Computed values

GGA-PBEsol predicts that a Si-for-N substitution (SiN) (site 3 of 4) in Al2TaNbN4O2 in #1 (1 of 12 replaced) has a net spin moment of the cell of 1 μB and a largest spin moment on one atom of 0.193 μB.
GGA-PBE predicts that a tungsten mononitride(10-10) slab in #186 (d_slab = 5.1 Å) has a mean distance to the nearest neighbour of 1.920 Å, a distance between the film's outermost nuclei of 3.482 Å and a shortest distance between two atoms of 1.920 Å.
PET-OMat-S (machine-learned potential) gives ZrAsP in #26 a bulk modulus of 116 GPa.
SevenNet-l3i5 (machine-learned potential) gives La2Cu2Cd in Cmmm a lowest optical phonon at the zone centre (negative if imaginary) of 53.93 cm⁻¹.
GGA-PBEsol gives an aluminum oxide(11-20) slab in #160 (d_slab = 4.5 Å) a mean distance to the nearest neighbour of 1.774 Å, a distance between the film's outermost nuclei of 4.179 Å and a shortest distance between two atoms of 1.721 Å.
LDA+U gives a BiCuSeO(100) slab in #129 (d_slab = 7.8 Å) a theoretical band gap of 0.6 eV. Measurements on bulk BiCuSeO (ZrSiCuAs type, P4/nmm) find a band gap of 0.8 eV (indirect).
r2SCAN+SOC gives a (0001) slab of elemental silver (thickness ~7 Å, Au replacing the outermost Ag atoms) a density of states within about 0.2 eV of the Fermi level of 0.297 states/eV per atom.
GGA-PBE gives a (001) slab of gadolinium mononitride (thickness ~12 Å, Y replacing the outermost Gd atoms) a net moment of 2.1 μB per atom.
GGA-PBEsol predicts that ScIn3AlGaN6 in #8 has a mean distance from Al to its 4 nearest neighbours of 1.951 Å and a mean distance from Ga to its 4 nearest neighbours of 1.999 Å.
GGA-PBE predicts that a neutral Co-on-Si antisite (next to 4 Ni) in CoNiSi4 in R-3m (48-atom cell) has a mean outward shift of the defect site's first shell of neighbours of 0.085 Å and a largest shift of a host atom of 0.126 Å.
r²SCAN predicts that a NbMnP(010) slab in #62 (d_slab = 3.6 Å) has a theoretical band gap of 0.0 eV.
GGA-PBEsol predicts that an ordered In0.5Al0.5Sb(11-20) slab in #156 (d_slab = 4.5 Å) has an electron affinity of 3.8 eV.
vdW-DF2 gives a VTiCN(11-20) slab in #160 (d_slab = 5.8 Å) (remark: doubtful: it includes the strain energy of another functional's geometry) a surface energy of 2.5 J/m².
r²SCAN predicts that a Pd-for-Ir substitution (PdIr) in Ta2NbIr in #225 (doped with 12.5% palladium) has a lattice constant a of 6.446 Å, a mean distance from the doped site to its 8 nearest neighbours of 2.815 Å and a change in volume per atom of 0.213 %.
PET-OMAD-S (machine-learned potential) gives neutral C in an interstitial position (C_{i}) in Mo6PtAl in #200 (32-atom supercell, referenced to the pure elements) a defect formation energy of 2.6 eV.
GGA-PBEsol predicts that V substituting for Ti in TiNiSi2 in P4/mmm (1 in 8) has a substitution energy of 0.7 eV.
PET-OMat-S (machine-learned potential) predicts that a neutral Fe vacancy (next to 12 Fe) in MnFe3 in P-6m2 (36-atom cell, Mn-rich) has a defect formation energy of 2.0 eV.
GGA-PBEsol gives an In2CTe(11-20) slab in #160 (d_slab = 3.9 Å) a surface energy of 0.5 J/m².
HSE06@PBE gives an InAlO3(010) slab in #9 (d_slab = 9.2 Å) an ionization potential of 7.9 eV.
GGA-PBE gives a sheet of TiSnSe4 in P2/m (4 layers) a work function of 5.6 eV.
PW91 gives an I-for-Te substitution (ITe) in a sheet of HfSeTe (doped with 8.33% iodine) a theoretical gap between filled and empty levels of 0.000 eV.
r²SCAN predicts that neutral Y on the Ta site (YTa) in M'-type yttrium tantalate (24-site supercell) has a net spin moment of the cell of 2 μB and a largest spin moment on one atom of 0.527 μB.
optB88-vdW gives a Bi-for-S substitution (BiS) (site 1 of 3) in TaMoS3Se in #156 (1 of 12 replaced) a density of states within about 0.4 eV of the Fermi level of 0.303 states/eV per atom.
GGA-PBEsol predicts that the (11-20) surface of CoAg in P-6m2 (9.3 Å film) has a work function of 4.3 eV.
SevenNet-l3i5 (machine-learned potential) predicts that KNa2AsO4 in I-42m has a volume of 16 Å³ per atom.
HSE gives an α-vanadium(V) oxide(010) slab (d_slab = 17.5 Å) an electron affinity of 5.2 eV. When V2O5 (Pmmn) is measured, the electron affinity is 6.46 eV.
PBE+D3 gives a freestanding sheet of paraguanajuatite (bismuth(III) selenide) (1 layer thick) an electron affinity of 5.0 eV.
GGA-PBEsol gives a Ga5PAs2Sb2(11-20) slab in #160 (d_slab = 8.2 Å) a mean distance to the nearest neighbour of 2.452 Å, a distance between the film's outermost nuclei of 7.258 Å and a shortest distance between two atoms of 2.328 Å.
GGA-PBEsol gives CoPd in #187 a density of states within about 0.2 eV of the Fermi level of 1.029 states/eV per atom, a mean Fermi velocity of 3.305 10⁵ m/s, a spin polarisation near the Fermi level of -73.70 % and a largest spin moment on one atom of 1.912 μB. In the lab, Co0.5Pd0.5 (alloy, Fm-3m) shows an ordered moment of 1.97 μB (for Co, magnetic diffuse neutron scattering).
r²SCAN gives Sn substituting for Y (site 1 of 2) in Y3InN4 in R-3m (1 in 12) a substitution energy of 5.3 eV.
PBE+D3 predicts that the (010) surface plane of diaspore (HAlO2) in #62 (d_slab = 7.1 Å) (remark: doubtful: it includes the strain energy of another functional's geometry) has a surface energy of 1.9 J/m². When HAlO2 (boehmite, Cmcm) is measured, the mean surface energy is 0.5 J/m² (surface enthalpy).
PBEsol+D3 predicts that a Zn-for-Ga substitution (ZnGa) in a sheet of InGaSSe (1 of 9 replaced) (remark: doubtful: a missing or small moment may come from starting with too little spin, or none) has a theoretical widest gap near the Fermi level of 1.037 eV and a theoretical gap between filled and empty levels of 0.000 eV.